DFT results

EuNi₂B₆ (space group Cmmm, no. 65) was studied in PBE, where its volume equals 9.3 Å³ per atom. Within r2SCAN, CaTmNiGe₃ (space group P6/mmm, no. 191) is found to have a volume of 19.9 Å³ per atom. Within r2SCAN, MgIn₂S₄ (space group P3m1, no. 156) is found to have a volume of 24.4 Å³ per atom. As measured, MgIn2S4 (Fd-3m) has a volume of 21.80 Å³/atom (diffraction). Na3Bi2(PO4)3 (space group P63/m) was studied in r2SCAN, where its volume equals 13.8 Å³ per atom. CoRhPd₂Sn₄ (space group Pm, no. 6) was studied in r2SCAN, where its volume equals 18.7 Å³ per atom. MgRh₃H (space group Pm3̄m, no. 221) was studied in r2SCAN, where its volume equals 11.9 Å³ per atom. Gd₃O₄F (space group R3̄m, no. 166) was studied in r2SCAN, where its volume equals 14.0 Å³ per atom. Within r2SCAN, NaPb₂PdF₁₁ (space group Cm, no. 8) is found to have a volume of 15.5 Å³ per atom. orthorhombic MgSiO₃ perovskite was studied in HSE06, where its volume equals 8.1 Å³ per atom. In experiments on MgSiO3 (Pnma), the volume is 8.13 Å³/atom (diffraction). Within r2SCAN, RbCuHfS3 (space group Cmcm) is found to have a volume of 22.4 Å³ per atom. Within r2SCAN+rVV10, Zn₂As₂O₇ (space group C2/m, no. 12) is found to have a volume of 11.8 Å³ per atom. As measured, Zn2As2O7 (C2/c) has a volume of 12.13 Å³/atom (240 K, diffraction). LiCoPO₄ (space group Cc, no. 9) was studied in r2SCAN+U, where its volume equals 12.1 Å³ per atom. When LiCoPO4 (Pnma) is measured, the volume is 10.15 Å³/atom (243 K, diffraction).